{"formula": "CoCuSi2", "sg": "Pmn21, orthorhombic", "case": "(100) surface plane, slab thickness = 10.2 Å", "xc": "PBE", "surface energy [J/m²]": 1.63}
{"formula": "BaThTe4", "sg": "C2/m", "case": "(110) surface, 11.4 Å film", "xc": "r²SCAN+D4", "electron affinity [eV]": 3.57}
{"formula": "cubic WO3", "case": "neutral W vacancy, 32 atoms/cell", "xc": "PBE", "theoretical gap between filled and empty levels [eV]": 0.000}
{"formula": "orthorhombic ZnGeN2", "case": "(100) surface plane, slab thickness = 13.8 Å", "xc": "HSE06@PBE", "theoretical band gap [eV]": 2.25, "lab value": "bulk ZnGeN2 (Pna21): band gap = 3.2 eV (powder, diffuse reflectance at room temperature)"}
{"formula": "In3Al2GaS6", "case": "2D sheet", "xc": "HSE06", "theoretical band gap [eV]": 2.95}
{"formula": "ordered Mg0.5Zn0.5Se", "sg": "R3m, rhombohedral", "case": "(11-20) surface plane, slab thickness = 8.3 Å", "xc": "LDA", "remark": "doubtful: it includes the strain energy of another functional's geometry", "surface energy [J/m²]": 0.50}
{"formula": "beta-GaS", "case": "2D sheet, 4L", "xc": "rev-vdW-DF2", "cleavage energy [J/m²]": 0.27}
{"formula": "PdNb2O3S3", "sg": "Cm, monoclinic", "case": "2D sheet, 1-layer", "xc": "PBE+D3(BJ)", "remark": "doubtful", "work function [eV]": 5.39}
{"formula": "PdNiSi2", "sg": "Pmn21, orthorhombic", "case": "(100) surface plane, slab thickness = 5.1 Å", "xc": "SevenNet-0 (machine-learned potential)", "surface energy [J/m²]": 0.98}
{"formula": "ordered In0.2Al0.8Sb", "sg": "Cm, monoclinic", "case": "substitutional Ti impurity at the Al site (site 3 of 4), substitution level 1/12", "xc": "HSE06", "remark": "doubtful", "theoretical widest gap near the Fermi level [eV]": 0.799}
{"formula": "SnMoS4", "sg": "Cm", "case": "sheet, 2 layers", "xc": "PBE+D3(BJ)", "cleavage energy [J/m²]": 0.48}
{"formula": "w-BN", "sg": "P63mc", "case": "(11-20) surface, 8.9 Å film", "xc": "PBE", "ionization potential [eV]": 6.63}
{"formula": "CeNi2Ge2", "sg": "I4/mmm, tetragonal", "case": "(100) surface plane, slab thickness = 4.1 Å", "xc": "PBEsol", "surface energy [J/m²]": 1.53}
{"formula": "Sn", "sg": "Cmce, orthorhombic", "case": "Pb on a lattice site (11-fold site), Pb doping level: 3.12%", "xc": "PBE", "lattice constant a [Å]": 10.62, "lattice constant b [Å]": 6.507, "lattice constant c [Å]": 6.493, "mean distance from the doped site to its 11 nearest neighbours [Å]": 3.407, "change in volume per atom [%]": 0.189}
{"formula": "ordered GaSe0.5S0.5", "sg": "P-6m2, hexagonal", "case": "substitutional Ge impurity at the Ga site (next to 1 Ga and 3 Se), substitution level 1/16", "xc": "PBE+D3(BJ)", "remark": "doubtful: the moment doesn't fit the electron count, so bands are partly filled on this k-mesh", "net spin moment of the cell [μB]": 0.556, "largest spin moment on one atom [μB]": 0.067}
{"formula": "Ca2SnGe", "sg": "Amm2", "xc": "PBE", "density of states within about 0.2 eV of the Fermi level [states/eV per atom]": 0.468, "mean Fermi velocity [10⁵ m/s]": 4.239}
{"formula": "MoSSe", "sg": "P3m1, trigonal", "xc": "PBE+D3(BJ)", "lattice constant a [Å]": 3.210, "lattice constant c [Å]": 24.77, "density [g/cm³]": 6.219, "mean distance to the nearest neighbour [Å]": 2.444, "mean spacing of the layers [Å]": 6.192, "lab value": "MoSSe (P3m1): a = 3.25 Å (film, 1 layer, 13 K, STM height profile)"}
{"formula": "KRb3Na4Te4", "sg": "P-43m, cubic", "xc": "PBEsol", "density [g/cm³]": 3.043, "mean distance to the nearest neighbour [Å]": 3.394, "lattice constant a [Å]": 7.883, "mean distance from Rb to its 4 nearest neighbours [Å]": 3.434, "mean distance from K to its 4 nearest neighbours [Å]": 3.354}
{"formula": "Rb2PtI6", "sg": "Fm-3m, cubic", "case": "(111) surface plane, slab thickness = 6.4 Å", "xc": "LDA", "electron affinity [eV]": 4.81}
{"formula": "In2MnFeO6", "sg": "P-6m2, hexagonal", "xc": "LDA", "density of states within about 0.4 eV of the Fermi level [states/eV per atom]": 0.335, "spin polarisation near the Fermi level [%]": -6.51, "largest spin moment on one atom [μB]": 3.776}
{"formula": "Fe2B", "sg": "I4/mcm, tetragonal", "case": "neutral H at an interstitial site, 24 atoms/cell", "xc": "PBEsol", "density of states within about 0.4 eV of the Fermi level [states/eV per atom]": 0.829, "spin polarisation near the Fermi level [%]": -7.57, "net spin moment of the cell [μB]": 25.47, "largest spin moment on one atom [μB]": 1.710}
{"formula": "WTe2", "sg": "Pmn21, orthorhombic", "case": "neutral Te vacancy (site 3 of 4), 24 atoms/cell", "xc": "rev-vdW-DF2", "density of states within about 0.4 eV of the Fermi level [states/eV per atom]": 0.364}
{"formula": "ordered HfS1.5Se0.5", "sg": "P3m1, trigonal", "case": "substitutional Cl impurity at the S site (site 3 of 3), substitution level 1/12", "xc": "r²SCAN+D3(BJ)", "lattice constant a [Å]": 3.648, "lattice constant c [Å]": 11.97, "mean distance from the doped site to its 3 nearest neighbours [Å]": 2.656, "change in volume per atom [%]": -0.378}
{"formula": "InAl2Sb3", "sg": "P1, triclinic", "xc": "PW91", "theoretical widest gap near the Fermi level [eV]": 0.779, "theoretical gap between filled and empty levels [eV]": 0.779}